Simulation summary

With G₀W₀@r²SCAN, we obtain for double perovskite InSr₂SbO₆ (start: r²SCAN) a least direct gap by G0W0 from r2SCAN of 4.19 eV and an excess of the least direct gap over the band gap by G0W0 from r2SCAN of 0.05 eV. As measured, it has an optical gap of 4.0 eV (roughly, leaving aside a weak absorption at lower energies, at room temperature, by diffuse reflectance, on a powder).
Calculations on rhombohedral CsGeI₃ with G₀W₀@r²SCAN yield a least direct gap by G0W0 from r2SCAN of 1.43 eV and an excess of the least direct gap over the band gap by G0W0 from r2SCAN of 0.00 eV. In experiments on it, the band gap is 1.6 eV.
Calculations on CsSb(CO3)F2 [P-1] with G₀W₀@r²SCAN yield a least direct gap by G0W0 from r2SCAN of 7.15 eV and an excess of the least direct gap over the band gap by G0W0 from r2SCAN of 0.10 eV.
Calculations on GaHgBSe₄ [#82] (start: r²SCAN) with G₀W₀@r²SCAN yield a least direct gap by G0W0 from r2SCAN of 2.24 eV and an excess of the least direct gap over the band gap by G0W0 from r2SCAN of 0.01 eV.
With G₀W₀@r²SCAN, we obtain for GaY₃O₆ [#36] (start: r²SCAN) a least direct gap by G0W0 from r2SCAN of 6.19 eV and an excess of the least direct gap over the band gap by G0W0 from r2SCAN of 0.15 eV. When GaY3O6 (Cmc21) is measured, the band gap is 5.49 eV (powder, UV-visible absorption).
With G₀W₀@r²SCAN, we obtain for CdSiP₂ [#29] (start: r²SCAN) a least direct gap by G0W0 from r2SCAN of 2.36 eV and an excess of the least direct gap over the band gap by G0W0 from r2SCAN of 0.00 eV. In the lab, CdSiP2 (chalcopyrite, I-42d) shows a smallest direct gap of 2.75 eV (300 K, electroreflectance).
Calculations on 2H-SnS₂ with G₀W₀@r²SCAN yield a least direct gap by G0W0 from r2SCAN of 2.96 eV and an excess of the least direct gap over the band gap by G0W0 from r2SCAN of 0.37 eV. Experiment gives it a smallest direct gap of 2.88 eV (CdI2 type (C6), direct transition, optical absorption).
With G₀W₀@r²SCAN, we obtain for CdFr₄P₂ [#166] (start: r²SCAN) a least direct gap by G0W0 from r2SCAN of 1.44 eV and an excess of the least direct gap over the band gap by G0W0 from r2SCAN of 0.34 eV.
With G₀W₀@r²SCAN, we obtain for Sn₂NaF₅ [#68] (start: r²SCAN) a least direct gap by G0W0 from r2SCAN of 5.82 eV and an excess of the least direct gap over the band gap by G0W0 from r2SCAN of 0.04 eV.
Calculations on GaSbSe [#156] (start: r²SCAN) with G₀W₀@r²SCAN yield a least direct gap by G0W0 from r2SCAN of 0.50 eV and an excess of the least direct gap over the band gap by G0W0 from r2SCAN of 0.00 eV.
With G₀W₀@r²SCAN, we obtain for YCsTe₂ [#166] (start: r²SCAN) a least direct gap by G0W0 from r2SCAN of 3.05 eV and an excess of the least direct gap over the band gap by G0W0 from r2SCAN of 0.45 eV.
With G₀W₀@r²SCAN, we obtain for NbLaBa₂O₆ [#12] a least direct gap by G0W0 from r2SCAN of 4.98 eV and an excess of the least direct gap over the band gap by G0W0 from r2SCAN of 0.11 eV.